Computed values

HSE06 hybrid DFT gives orthorhombic SiGe in Fmmm, orthorhombic a calculated minimum direct energy gap of 0.782 eV.
TASK predicts that Ti2Ru3P2 in R3m has a calculated minimum direct energy gap of 1.158 eV.
r2SCAN meta-GGA gives Cs2SiGeH6 in Pm a calculated minimum direct energy gap of 2.638 eV.
HSE06 hybrid DFT gives orthorhombic Sr6SiGeO2 in Imm2, orthorhombic (at a pressure of 0.5 GPa) a calculated minimum direct energy gap of 0.595 eV.
DD-RSH-CAM predicts that CdHfN2 in I-42d has a calculated minimum direct energy gap of 3.638 eV.
HSE06 hybrid DFT predicts that ZrTiO4 in C2 has a calculated minimum direct energy gap of 4.569 eV. When ZrTiO4 (alloy, Pbcn) is measured, the band gap is 3.65 eV (diffuse reflectance at room temperature).
HSE06 hybrid DFT gives Fr2KYBr6 in Fm-3m a calculated minimum direct energy gap of 5.336 eV.
HSE06 hybrid DFT gives rhombohedral KScS2 (potassium scandium sulfide) in R-3m, rhombohedral a calculated minimum direct energy gap of 3.727 eV.
DFT-LDA predicts that rhombohedral Cu2TeBr6 in R-3, rhombohedral has a calculated minimum direct energy gap of 1.404 eV.
r²SCAN+rVV10 predicts that Bi2SiO5 in Cmc21 (+1.2% shear strain between [001] and [010]) has a calculated minimum direct energy gap of 3.217 eV.
HSE06 hybrid DFT gives monoclinic Ca3Zr2TiN6 (calcium zirconium titanium nitride) in C2/m, monoclinic a calculated minimum direct energy gap of 2.054 eV and an orientationally averaged effective hole mass (harmonic average) of 0.387 mₑ.
HSE06 hybrid DFT gives rhombohedral RbTlS (rubidium thallium sulfide) in R3m, rhombohedral a calculated minimum direct energy gap of 2.238 eV.
HISS predicts that CuGaSeTe in Cc has a calculated minimum direct energy gap of 1.848 eV and an orientationally averaged effective hole mass (harmonic average) of 0.275 mₑ. In experiments on CuGaSeTe (I-42d), the band gap is 1.4 eV (film, optical transmittance and reflectance).
PBE0 predicts that tetragonal K3Zn2F7 (potassium zinc fluoride) in I4/mmm, tetragonal has a calculated minimum direct energy gap of 8.749 eV.
MGGAC gives tetragonal MgZnO2 (magnesium zinc oxide) in I4_1/amd, tetragonal (-1.5% biaxial strain parallel to (001)) a calculated minimum direct energy gap of 4.193 eV. Measurements on MgZnO2 (alloy, P63mc) find a band gap of 4.5 eV (film).
r2SCAN meta-GGA gives orthorhombic RbNbSe3 (rubidium niobium selenide) in Cmc2_1, orthorhombic (+2% biaxial strain parallel to (001)) a calculated minimum direct energy gap of 0.175 eV.
GW (G₀W₀@PBEsol) predicts that Cs6OTe2 in P-3m1 has a calculated minimum direct energy gap of 2.768 eV.
HISS gives trigonal Sc3Al2GaN6 (scandium aluminum gallium nitride) in P3m1, trigonal a calculated minimum direct energy gap of 4.692 eV.
HISS predicts that chalcopyrite ZnGeAs2 has a calculated minimum direct energy gap of 1.406 eV. Experimentally, ZnGeAs2 (I-42d) has a band gap of 1.15 eV (chalcopyrite, 300 K).
MS1 gives hexagonal La2O3 (uniaxially strained by +3% along [11-20]) a calculated minimum direct energy gap of 4.379 eV. Experimentally, La2O3 (C-form, Ia-3) has an optical gap of 5.6 eV (film, onset of strong absorption, UV absorption edge).
HSE06 hybrid DFT predicts that monoclinic Ag3ScAs2O8 in C2/m, monoclinic (at a pressure of 8 GPa) has a calculated minimum direct energy gap of 2.938 eV.
OFR2 gives rhombohedral NaLuS2 (sodium lutetium sulfide) in R-3m, rhombohedral (-3% biaxial strain parallel to (0001)) a calculated minimum direct energy gap of 2.952 eV.
DD-PBE0 predicts that trigonal Li2SrSe2 (lithium strontium selenide) in P-3m1, trigonal has a calculated minimum direct energy gap of 4.425 eV.
HSE06 hybrid DFT gives monoclinic CdHgSe2 (cadmium mercury selenide) in Cm, monoclinic a calculated minimum direct energy gap of 0.680 eV.
HSE06 hybrid DFT gives monoclinic AgP2 (silver phosphide) in P2_1/c, monoclinic (+1% biaxial strain parallel to (100)) a calculated minimum direct energy gap of 1.404 eV.
RS-DDH gives KBrF6 in R-3 a calculated minimum direct energy gap of 7.074 eV.
TASK predicts that orthorhombic Ga3P2As in Imm2, orthorhombic (constrained to the Al3P2As lattice) has a calculated minimum direct energy gap of 2.534 eV.
optB88-vdW gives trigonal ZrSi4C5 in P3m1, trigonal (constrained to the TiSi4C5 lattice) a calculated minimum direct energy gap of 1.051 eV.
r²SCAN0 predicts that GaAlN2 in P3m1 has a calculated minimum direct energy gap of 5.249 eV.
evGW0@PBEsol gives AuInSe2 in C2 a calculated minimum direct energy gap of 1.615 eV.
HSE06 hybrid DFT gives bixbyite In2O3 a calculated minimum direct energy gap of 2.601 eV. Experiment gives In2O3 (Ia-3) a band gap of 2.7 eV.
HSE06 hybrid DFT gives trigonal LiHgBiF6 (lithium mercury bismuth fluoride) in P3, trigonal (uniaxially strained by -0.5% along [0001]) a calculated minimum direct energy gap of 5.494 eV.